DFT results

Compound	Symmetry	Case	Theory	Remark	WF [eV]	measured
Hf4C3N (11-20)	No. 166	slab thickness = 6.6 Å	DFT-PBE	-	3.24	-
ordered Mg0.5Zn0.5O	-	(110) slab, t_film ≈ 8 Å, surface ∥ parent {100}_cubic, outermost Zn → Fe	DFT-PBE	-	2.57	-
ZrTi2 (10-10)	No. 191	slab thickness = 16.1 Å	DFT-PBEsol	-	3.60	-
titanium monosilicide (010)	No. 65	slab thickness = 10.5 Å	DFT-PBE	-	3.65	-
PdNiSn2 (100)	No. 31	slab thickness = 5.8 Å	DFT-PBEsol	-	4.33	-
rock-salt HfN	Fm-3m	(110) surface, 12.7 Å film	DFT-PBE	-	3.72	HfN (Fm-3m): work function = 3.7 eV
B2 MgSc (110)	-	slab thickness = 10.1 Å	r2SCAN+rVV10	-	3.88	-
Hf2CN (11-20)	No. 166	slab thickness = 4.8 Å	DFT-PBE	-	3.11	-
W2MoSi6 (100)	No. 12	slab thickness = 7.9 Å	DFT-PBE	-	4.49	-
hexagonal rhenium diboride (10-10)	-	slab thickness = 5.0 Å	DFT-r2SCAN	-	4.59	-
Mg2Zn	-	(001) film, about 10 Å thick ({0001} on the underlying hexagonal axes), with In for the outermost Mg	DFT (LDA)	-	4.26	-
LaFeSi (100)	No. 129	slab thickness = 12.1 Å	DFT-PBE	doubtful	3.17	LaFeSi (P4/nmm): work function = 3.2 eV (powder)
Cu2TlSe2	I4/mmm	(100) surface, 7.6 Å film	DFT-PBE	-	4.99	-
AuCuSn2 (11-20)	No. 164	slab thickness = 8.6 Å	DFT (LDA)	-	4.58	-
iron(II) sulfide	-	2D sheet	DFT-r2SCAN	-	4.93	-
TaW2N3	P-62m	(10-10) surface, 4.3 Å film	DFT-PBEsol	-	4.40	-
Pt2Si	P-62m	(10-10) surface, 11.2 Å film	r2SCAN+rVV10	-	5.23	Pt2Si (I4/mmm): work function = 5.6 eV
Ni2Cu3 (001)	No. 71	slab thickness = 12.7 Å	DFT-PBEsol	doubtful	4.08	-
tin ditelluride (001)	No. 205	slab thickness = 3.7 Å	DFT-PBEsol	doubtful	4.20	-
Ru2Ir	-	(0001) film, about 13 Å thick ({111} on the underlying cubic axes), with Co for the outermost Ru	PW91	-	4.86	-
CoCuSi4 (11-20)	No. 166	slab thickness = 5.8 Å	DFT-PBE	-	4.93	-
CaMnFeP2 (100)	No. 119	slab thickness = 5.7 Å	DFT-PBE	doubtful	3.57	-
ordered InAs0.5Sb0.5 (010)	No. 8	slab thickness = 5.7 Å	DFT-PBE	-	4.33	-
ZrCuSi2 (100)	No. 129	slab thickness = 5.5 Å	DFT-r2SCAN	-	4.32	-
YSc2N3 (10-10)	No. 164	slab thickness = 8.5 Å	DFT (LDA)	-	3.92	-
palladium monosilicide (001)	No. 129	slab thickness = 10.1 Å	DFT-r2SCAN	-	3.93	-
SrCaNi4As4 (010)	No. 12	slab thickness = 6.1 Å	WC	-	3.56	-
Ag3Au	-	(111) film, about 7 Å thick	PBE+D3(BJ)	-	4.76	-
lutetium nickel borocarbide (100)	No. 139	slab thickness = 3.4 Å	DFT-r2SCAN	-	4.57	-
CsCl-type MgRh (110)	No. 221	slab thickness = 6.6 Å	DFT-PBE	-	4.37	-
ZnSnBi2	R3m	(11-20) surface, 9.4 Å film	DFT-PBE	doubtful	4.16	-
trigonal dititanium carbide (11-20)	No. 166	slab thickness = 4.6 Å	DFT-PBEsol	-	3.31	-